Calculated properties

| Crystal | Symmetry | Functional | Result | observed |
|---|---|---|---|---|
| HfTiAuIn | P4mm | DFT-r2SCAN | V/N 19.1 Å³ per atom | - |
| Bi₂InO₄F | C2/m, No. 12 | r2SCAN + SOC | hole-band spin splitting 0.00 meV; linear spin-splitting coefficient for holes 0.00 eV Å; CB spin splitting 0.00 meV; conduction-band spin-splitting coefficient α 0.00 eV Å | - |
| Rb₂CeAcTe₄ | P2/m, No. 10 | r2SCAN+rVV10 | electron band mass 29.00 m₀ | - |
| SrRh₂Ga₃ | Cmcm, No. 63 | DFT-r2SCAN | zz component of the Sr electric-field-gradient tensor in its principal axis system -4.73 ×10²¹ V/m²; quadrupole asymmetry parameter for strontium 0.90; unsigned quadrupole coupling constant (QCC) of Sr 34.9 MHz; highest-frequency Sr NQR line 5.42 MHz; zz component of the Rh electric-field-gradient tensor in its principal axis system -6.97 ×10²¹ V/m²; quadrupole asymmetry parameter for rhodium 0.29 | - |
| Ca₂SeI₂ | R3̄m, No. 166 | r2SCAN+rVV10 | E_hull 14 meV/atom; cohesion energy 4.04 eV/atom; mass density 4.06 g/cm³; formation energy with SOC -2.018 eV/atom | - |
| EuAl2As2O7 | R32 | DFT-r2SCAN | magnetization M 0.58 Bohr magnetons per atom | - |
| scheelite-type LiYbF₄ | - | DFT-r2SCAN | average QTAIM atomic volume of Li 3.0 Å³; average QTAIM atomic volume of Yb 11.4 Å³; average QTAIM atomic volume of F 13.7 Å³ | - |
| tetragonal BaNi₂As₂ | - | DFT-HSE06 | computed electronic band gap 0.00 eV | band gap = 0 eV (metallic, no gap) |
| MgZrIr₄Zn₂ | P4/mmm, No. 123 | DFT-r2SCAN | reflectivity at 450 nm 48 %; reflectivity at 550 nm 57 %; reflectivity at 633 nm 48 %; reflectivity at 650 nm 47 % | - |
| Y₂MgIr₄Ga₃ | P4̄m2, No. 115 | DFT-r2SCAN | free-carrier plasma energy without interband screening 3.90 eV; minimum Drude plasma frequency over polarization directions 3.47 eV; lowest-energy plasmon 15.08 eV; solar energy absorption of an opaque layer 43 %; luminous transmittance of a 10 nm thick film 21 %; width of the hyperbolic region 0.00 eV | - |
| La₆Si₂ON | Fm3̄m, No. 225 | DFT-r2SCAN | zz component of the N electric-field-gradient tensor in its principal axis system 0.00 ×10²¹ V/m² | - |
| C₇H₇IO | Pca2₁, No. 29 | r2SCAN+rVV10 | n(I 5p) per atom summed over filled states 4.9; VBM-referenced center of mass of the occupied I 5p partial DOS -1.62 eV | - |
| VRuSi | Ima2, No. 46 | DFT-r2SCAN | average QTAIM atomic volume of V 10.0 Å³; average QTAIM atomic volume of Ru 17.1 Å³; average QTAIM atomic volume of Si 13.2 Å³ | - |
| C12H9CdN3O4 | P-1 | r2SCAN + SOC | hole-band spin splitting 0.00 meV; linear spin-splitting coefficient for holes 0.00 eV Å; CB spin splitting 0.00 meV; conduction-band spin-splitting coefficient α 0.00 eV Å | - |
| Sc₃VO | P4/mmm, No. 123 | DFT-r2SCAN | dip position in the reflection spectrum 500 nm; dip reflectance 42 % | - |
| Ba₂MgFeO₆ | Fm3̄m, No. 225 | r2SCAN+U | Fe magnetic moment 2.56 μB; O magnetic moment 0.18 μB | - |
| Ti₅AlSn₂ | I4/mcm, No. 140 | DFT-r2SCAN | magnetization M 0.00 Bohr magnetons per atom | - |
| Ag3Au5 | Cmmm | DFT-r2SCAN | Ag–Ag nearest-neighbor distance 2.90 Å; minimum Ag–Au interatomic distance 2.90 Å; Au–Au nearest-neighbor distance 2.90 Å | - |
| Ca2ScPt4Si3 | P-4m2 | DFT-r2SCAN | Ca 3d partial density of states at the Fermi level per eV per Ca atom 0.30; Sc 3d partial density of states at the Fermi level per eV per Sc atom 0.55; Pt 5d partial density of states at the Fermi level per eV per Pt atom 0.29; Si 3p partial density of states at the Fermi level per eV per Si atom 0.39 | - |
| TiPtCuAu | I4̄m2, No. 119 | DFT-r2SCAN | unsigned quadrupole coupling constant (QCC) of Cu 2.94 MHz; highest-frequency Cu NQR line 1.47 MHz | - |
| SrCo₂Ge₂ | I4/mmm, No. 139 | DFT-r2SCAN | ΔHf -0.36 eV/atom | - |
| RbCuO | I4/mmm, No. 139 | r2SCAN shifted to the HSE06 gap | long-wavelength limit of the optical refractive index n∞ 1.86; high-frequency dielectric constant ε∞ 3.47; n(589 nm) 1.94; long-wavelength birefringence 0.115; birefringence at a wavelength of 589 nm 0.154; Vd 13 | - |
| CaEu₂IrO₆ | P2₁/c, No. 14 | DFT-r2SCAN | mean Bader charge on calcium atoms 1.54 e; mean Bader charge on europium atoms 1.92 e; mean Bader charge on iridium atoms 1.94 e; mean Bader charge on oxygen atoms -1.22 e | - |
| CaLaON | R3m, No. 160 | DFT-r2SCAN | mean Bader charge on calcium atoms 1.51 e; mean Bader charge on lanthanum atoms 1.84 e; mean Bader charge on oxygen atoms -1.49 e; mean Bader charge on nitrogen atoms -1.86 e | - |